| Formula | Space group | Case | Functional | Remark | Result | lab value |
|---|---|---|---|---|---|---|
| hexagonal boron phosphide | P6_3/mmc, no. 194 | Si substituting for P, substituted fraction x = 1/18 | LDA | - | calculated energy of the lowest unoccupied state relative to the highest occupied state 0.000 eV | - |
| cubic Cl3Cu4I | P-43m, no. 215 | - | WC | - | electron band mass 0.19 m_e | - |
| orthorhombic silver thiophosphate | Pmn2_1, no. 31 | - | PBE | doubtful: it includes the strain energy of another functional's geometry | formation energy -0.18 eV atom⁻¹ | - |
| 2H-cadmium iodide | - | two-dimensional structure, 4-layer | PBEsol+D3(BJ) | - | valence band maximum below the vacuum level 6.10 eV | - |
| α-PbO2-type tin dioxide | Pbcn, no. 60 | In substituting for Sn, substituted fraction x = 1/8 | PBE | - | calculated maximum gap around the Fermi energy 1.022 eV; calculated energy of the lowest unoccupied state relative to the highest occupied state 0.000 eV | SnO2 (Pbcn): band gap = 3.74 eV (film, optical transmission) |
| trigonal LaScTe3 | P3m1, no. 156 | two-dimensional structure, 2-layer | LDA | doubtful | valence band maximum below the vacuum level 4.48 eV | - |
| tetragonal hafnium silicon selenide | P4/nmm, no. 129 | (100) face, 3.6 Å thick film | revPBE | doubtful: it includes the strain energy of another functional's geometry | surface formation energy 1.16 J/m^2 | - |
| Ga4Se3S | P3m1 | Zn substituting for Ga (site 3 of 4), 1 in 16 | HSEsol | doubtful | net spin magnetisation per cell 0.500 μB; largest local spin magnetic moment μ_spin 0.069 μB | - |
| orthorhombic Ga4In5LaLu2 | Pmm2, no. 25 | neutral La antisite on the In site (site 5 of 5), 24-atom host supercell, chemical potentials taken from the elemental phases | PET-MAD-S 1.6 (machine-learned potential) | - | formation enthalpy 0.58 eV | - |
| trigonal Al3CuNi | P-3m1, no. 164 | (11-20) face, 8.1 Å thick film | r2SCAN | - | WF 4.80 eV | - |
| hexagonal BaBiLi | P-6m2, no. 187 | (11-20) face, 7.3 Å thick film | PBEsol | - | ⟨d_NN⟩ 2.951 Å; film thickness (nucleus to nucleus) 4.852 Å; minimum interatomic distance 2.676 Å | - |
| Cu2InGaO4 | P-3m1 | neutral O vacancy (next to 1 Cu and 3 Ga), 32-atom cell, from the pure elements | SevenNet-0 (machine-learned potential) | - | formation enthalpy 3.98 eV | - |
| orthorhombic hafnium oxide | Pbca, no. 61 | (001) face, 5.0 Å thick film | SevenNet-l3i5+D3(BJ) (machine-learned potential) | - | surface formation energy 1.81 J/m^2 | - |
| HfVTe4 | P2/m | sheet, 2 layers | rev-vdW-DF2 | - | density of states within about 0.2 eV of the Fermi energy 0.533 states/eV per atom; degree of spin polarisation around E_F 61.78 %; largest local spin magnetic moment μ_spin 1.429 μB | - |
| hexagonal BaCuP | P6_3/mmc, no. 194 | (11-20) face, 4.2 Å thick film | PW91 | doubtful: it includes the strain energy of another functional's geometry | surface formation energy 0.71 J/m^2 | - |
| orthorhombic Si4TiV | Amm2, no. 38 | - | rev-vdW-DF2 | doubtful: it includes the strain energy of another functional's geometry | formation energy -0.41 eV atom⁻¹ | - |
| HfZrSe2Te2 | P2/m | - | PBE+D3(BJ) | - | lattice parameter a 6.421 Å; unit cell dimension b 3.755 Å; c 6.592 Å; lattice angle β of the conventional cell 91.72 ° | - |
| cubic Ag2O | Pn-3m | neutral Ag vacancy, 24-atom cell, O-rich | PBE+D4 | doubtful: it includes the strain energy of another functional's geometry | formation enthalpy 0.92 eV | - |
| Fe6PbBi | P-6m2 | - | PBEsol | - | volume 14.6 Å³ per atom | - |
| tetragonal As3GaIn2 | I-4m2, no. 119 | (100) face, 8.4 Å thick film | revTPSS | - | valence band maximum below the vacuum level 4.89 eV | - |
| orthorhombic GeO4Ti | Cmmm, no. 65 | (010) face, 6.4 Å thick film | PBEsol | - | calculated minimum direct band gap 1.782 eV | - |
| monoclinic HfO4V | Pc, no. 7 | (010) face, 14.8 Å thick film | PW91 | doubtful: the gap is so narrow that the bands may be crossed or inverted | calculated E_gap 0.14 eV | - |
| monoclinic AlGaO6Sc2 | Cm, no. 8 | neutral vacant O site (next to 2 Al and 1 Sc), 30-atom host supercell, chemical potentials taken from the elemental phases | r2SCAN | - | formation enthalpy 6.24 eV | - |
| trigonal BInP2 | P3m1, no. 156 | Ge substituting for In, substituted fraction x = 1/9 | r2SCAN | - | lattice parameter a 3.620 Å; c 6.296 Å; average distance from the impurity site to the 4 nearest atoms 2.333 Å; relative change in mean atomic volume -1.480 % | - |
| cubic Mg3O4Zn | Pm-3m, no. 221 | - | PBE | - | calculated E_gap 2.32 eV | - |
| MgO | Fm-3m | (110) surface, 8.9 Å film | PBEsol | - | valence band maximum below the vacuum level 4.69 eV | MgO (Fm-3m): ionisation energy = 6.7 eV (MIES) |
| trigonal HgS4Zn3 | P3m1, no. 156 | neutral vacant S site (site 6 of 8), 48-atom host supercell, chemical potentials taken from the elemental phases | PBEsol | - | formation enthalpy 3.70 eV | - |
| tetragonal GeSiW | I4mm, no. 107 | - | rev-vdW-DF2 | doubtful: the average over energy may be far from the value at the Fermi level itself, and can even change the other way | density of states within about 0.4 eV of the Fermi energy 0.197 states/eV per atom | - |
| WMo2S4Se2 | Cm | sheet, 1 layer | PBE+D3(BJ) | - | orientationally averaged effective hole mass (harmonic average) 0.555 m_e | - |
| chalcopyrite ZnGeP2 | I-42d | - | PBE | - | formation energy -0.22 eV atom⁻¹ | formation enthalpy = -96.7 kJ/mol, or -0.251 eV/atom |
| HP3-silicon disulfide | - | neutral S antisite on the Si site, 24-atom simulation cell | PBEsol+D3 | - | calculated maximum gap around the Fermi energy 0.850 eV; calculated energy of the lowest unoccupied state relative to the highest occupied state 0.850 eV | - |
| zinc blende aluminum antimonide | - | (110) face, 6.6 Å thick film | PBE | - | conduction band minimum below the vacuum level 4.85 eV | electron affinity = 3.6 eV (single crystal, (110) face, 300 K) |